formula & symmetry & system & expt. & method & result \\
\hline
H2PdV2 & I4/mmm & - & - & r²SCAN & cohesive energy 3.87 eV/atom \\
KBF4 & F-43m & - & KBF4 (Pnma): volume = 13.90 Å³/atom (diffraction) & HSE06 & volume 31.8 Å³/atom \\
P8Cl & C2/m & - & - & r2SCAN+rVV10 & volume 20.8 Å³/atom \\
YScS3 & Pnma & - & - & r2SCAN, on the structure from HSEsol & electronic permittivity in r2SCAN 7.36 \\
O3W & Ibam & - & O3W (P21/c): cohesive energy = 2439.8 kJ/mol (enthalpy of atomisation at 298.15 K); O3W (monoclinic, P21/c): density = 7.2 g/cm³ & r2SCAN+rVV10 & density 7.15 g/cm³; energy above competing phases 10 meV/atom; cohesive energy 6.56 eV/atom \\
CaYb4O5 & I4/m & no spin & - & r²SCAN & volume 13.6 Å³/atom \\
NiPTa2 & Amm2 & - & - & r²SCAN & volume 14.2 Å³/atom \\
F6Li2Pt & P4_2/mnm & - & - & r²SCAN & shear modulus 27 GPa; Young's modulus 70 GPa \\
Cl2Mo & I4/mmm & - & - & r2SCAN+U+rVV10 & largest atomic moment 2.56 μB; magnetisation 0.00 T \\
AsBiO4 & I4_1/amd & - & AsBiO4 (phase not stated): formation enthalpy = -795.21 kJ/mol (298.15 K) & r2SCAN+rVV10 & formation energy -1.47 eV/atom \\
A-type O3Y2 & P-3m1 & - & O3Y2 (Ia-3): formation enthalpy = -1906.7 kJ/mol & r²SCAN & formation energy -3.82 eV/atom \\
AlO6Pr2Rh & R-3 & - & - & r²SCAN & formation energy -2.92 eV/atom \\
MgNd & Pm-3m & - & - & anisotropic Eliashberg theory in PBEsol & superconducting temperature by anisotropic Eliashberg theory 0.5 K \\
monoclinic FeHO5S & - & - & - & PBE & volume 11.4 Å³/atom \\
BaZrF6 & Fm-3m & - & BaZrF6 (Cmme): volume = 15.02 Å³/atom (293 K, diffraction) & HSE06 & volume 24.5 Å³/atom \\
FeBeB & P-62m & - & - & r²SCAN & largest atomic moment 1.61 μB; magnetisation 0.00 T; size of the spin polarisation at Fermi level 0.0 %; lead of parallel spins over the best other order -22.3 meV per magnetic atom \\
Ag2Cu7O8 & C2/m & - & - & r²SCAN & formation energy -0.61 eV/atom \\
Lu2CoSi3 & P6/mmm & - & - & r²SCAN & computed band gap 0.00 eV \\
Cu2LiOsZr2 & P-3m1 & - & - & r²SCAN & formation energy -0.17 eV/atom \\
O3-NaS2V & R-3m & - & - & r²SCAN & formation energy -1.33 eV/atom \\
KLuO6Ti2 & Pmc2_1 & - & - & r2SCAN+U & formation energy -3.29 eV/atom \\
Br9Rb7 & P2/m & - & - & evGW0 from r2SCAN & least direct gap by evGW0 5.47 eV \\
As2O3 & Fdd2 & - & As2O3 (phase not stated): band gap = 4.0 eV & HSE06 & computed band gap 4.76 eV \\
BaHgSn & P6_3/mmc & - & - & r²SCAN & bulk modulus 36 GPa \\
GdKTe2 & R-3m & - & volume = 35.66 Å³/atom (diffraction) & r²SCAN & volume 36.3 Å³/atom \\
MgO4SrTi & C2/m & - & - & r²SCAN & formation energy -3.25 eV/atom \\
AlGe2Pd3Tm3 & P-62m & - & - & PBE & formation energy -0.96 eV/atom \\
CeRh3B2 & P6/mmm & - & - & r²SCAN & density 9.78 g/cm³; energy above competing phases -17 meV/atom; cohesive energy 6.21 eV/atom; states at Fermi level 0.50 per eV per atom \\
NaMnGe2O6 & C2/c & - & - & r2SCAN+U+rVV10 & density 4.64 g/cm³; energy above competing phases 1 meV/atom \\
Ba3SiO3 & Cmcm & - & - & DD-r2SCANH with spin-orbit coupling & excess of the least direct gap over the band gap by DD-r2SCANH 0.06 eV \\
LiReO4 & I-4 & - & - & r2SCAN+rVV10 & net magnetic moment 0.00 μB/atom \\
Cl4Li2Ti & Imma & - & - & r2SCAN+U+rVV10 & spin polarisation of a current along its best direction 0.0 %; largest altermagnetic splitting 0.00 eV; mean altermagnetic splitting 0.000 eV; lead of the best altermagnetic order over the best other -0.5 meV per magnetic atom \\